formula, space group, case, expt., theory, remark, result
V2Al3, #12, uniaxial strain ∥ [001]: -2%, -, DFT (PBEsol), -, lowest Γ-point phonon frequency excluding acoustic modes (imaginary reported as negative) 196.5 cm^-1
Nb3Mo3AgAl, #146, -, -, DFT (PBEsol), doubtful, phonon-limited in-plane resistivity ρ_ab at room temperature 152.5 uOhm cm; c-axis resistivity due to electron-phonon scattering at room temperature 125.9 uOhm cm; electron-phonon coupling strength λ 1.111; mean free path of electrons at room temperature 1.151 nm
scheelite LuVO4, -, -, -, DFT (r2SCAN), -, C33 243.5 GPa; C44 61.28 GPa; VRH Poisson's ratio 0.322; longitudinal wave velocity of the polycrystalline aggregate 6.005 km s⁻¹; polycrystalline transverse sound velocity 3.077 km s⁻¹; θ_D from elastic constants 456.2 K
Ti2RuPtGa2, #187, -, -, SevenNet-l3i5 (machine-learned potential), -, V/N 15.2 Å3/atom
Ti4CuInC2, P-6m2, -, -, PET-OMAD-S (machine-learned potential), without LO-TO splitting, highest phonon wavenumber at q = 0 (without LO–TO splitting) 642 cm^-1
Ca2MgTe3, #164, -, -, DFT (PBEsol), -, static dielectric constant ε_0 14.9
GaB2Sb3, #156, -, -, DFT (LDA), -, electronic DOS in a window of about ±0.2 eV centered on the Fermi energy 0.111 states/eV per atom
HfTaZn, Ima2, -, -, DFT (PBEsol), without LO-TO splitting, highest phonon wavenumber at q = 0 (without LO–TO splitting) 298 cm^-1
Pb3HgSe3Te, #160, -, -, GFN1-xTB (tight binding), -, lowest Γ-point phonon frequency excluding acoustic modes (imaginary reported as negative) 51.47 cm^-1
W6PtAg, #200, lattice parameters set to Nb6PtAg values, -, r2SCAN+rVV10, -, calculated energy gap 0.00 eV
CdTiO3, #36, lattice parameters set to ZnTiO3 values, "unstrained CdTiO3 (Pnma): band gap 2.8 eV (powder, diffuse reflectance)", hybrid DFT (HSE06), -, calculated energy gap 3.88 eV
Bi2O2S, Pnnm, "+1% uniaxial strain along [001], other dimensions held", -, DFT (PBEsol), -, energy relative to the unstrained structure 0.845 meV per atom; stress along the uniaxial loading direction (positive for tension) 1.537 GPa